optB88-vdW predicts that D022 VPt3 in I4/mmm (+2.4% biaxial strain in the (001) plane) has a net spin moment of 0.1 Bohr magnetons per atom. Measurements on unstrained VPt3 (I4/mmm) find a saturation moment per atom of 0.025 μB (4.2 K, high-field magnetization to 150 kOe).
DFT-LDA gives Co4 Fe1 Ni5 in P4/mmm a net spin moment of 1.3 Bohr magnetons per atom.
r2SCAN meta-GGA predicts that Al3 Co2 Rh3 in P4/mmm has a net spin moment of 0.5 Bohr magnetons per atom.
SCAN+rVV10 predicts that triiron tetraselenide in P6_3/m (lattice parameters set to Ti3Se4 values) has a net spin moment of 1.2 Bohr magnetons per atom. Experiment gives unstrained Fe3Se4 (C2/m) a saturation moment per atom of 0.09857 μB (experimental value quoted from Adachi 1961).
DFT (PBEsol) gives Ce1 Pt1 in Pm-3m a net spin moment of 0.4 Bohr magnetons per atom.
DFT (PBEsol) predicts that Sr3RuO6 in C2/m has a net spin moment of 0.2 Bohr magnetons per atom.
TM predicts that Pt1 S3 Se1 V1 in P3m1 (opposite spins on successive (10-10) layers) has a net spin moment of 0.0 Bohr magnetons per atom.
HSE12s predicts that Cd1 Mg1 Mn2 Te4 in R3m (remark: not the ground state) has a net spin moment of 1.2 Bohr magnetons per atom.
DFT (PBEsol) gives Ag1 Co4 Ti5 in P4/mmm (uniaxial strain ε = +1.5% along [110]) (remark: doubtful) a net spin moment of 0.3 Bohr magnetons per atom.
mBEEF gives Cu2CrSe4 in Aem2 a net spin moment of 0.1 Bohr magnetons per atom.
rVV10+SOC predicts that F2 I2 Ru1 in Cmmm (remark: not the ground state) has a net spin moment of 0.2 Bohr magnetons per atom.
HSE06 hybrid DFT gives Al4 Nb2 Nd1 in I4/mmm a net spin moment of 0.5 Bohr magnetons per atom.
GAM predicts that Cl6 In2 K1 Ti1 in R3 (uniaxial strain ε = -3% along [1-100]) has a net spin moment of 0.1 Bohr magnetons per atom.
PBEsol+SOC gives GdCo2Ge2 in I4/mmm (+4.5% shear strain between [001] and [100]) a net spin moment of 0.0 Bohr magnetons per atom.
HSE06 hybrid DFT predicts that In1 Ir4 Tl1 U4 in P4/m has a net spin moment of 0.8 Bohr magnetons per atom.
r2SCAN meta-GGA gives Al1 Co8 Nb2 Ta1 in R3m (ferromagnetic) (remark: doubtful) a net spin moment of 0.9 Bohr magnetons per atom.
WC gives CrMnPt6 in P4/mmm a net spin moment of 0.9 Bohr magnetons per atom.
r2SCAN meta-GGA predicts that As1 Au1 C2 Mn4 in P-6m2 has a net spin moment of 1.3 Bohr magnetons per atom.
vdW-DF predicts that S3 Se1 V1 Zr1 in Pm (uniaxial strain ε = +1.5% along [010]) has a net spin moment of 0.2 Bohr magnetons per atom.
MS-B86bl gives Al4 Cu1 Mn3 in Pmmm a net spin moment of 0.8 Bohr magnetons per atom.
DFT-LDA predicts that chromium ditelluride in C2/m (uud spin arrangement) has a net spin moment of 0.3 Bohr magnetons per atom. As measured, CrTe2 (P-3m1) has a saturation moment per atom of 0.7 μB (magnetisation).
DFT-LDA gives Na2CoSe2 in Ibam (spins up-up-down) a net spin moment of 0.1 Bohr magnetons per atom.
rVV10 predicts that Mo1 Re2 Se2 Te4 in P3m1 has a net spin moment of 0.1 Bohr magnetons per atom.
DFT-LDA gives Rb2CoF6 in Fm-3m a net spin moment of 0.1 Bohr magnetons per atom.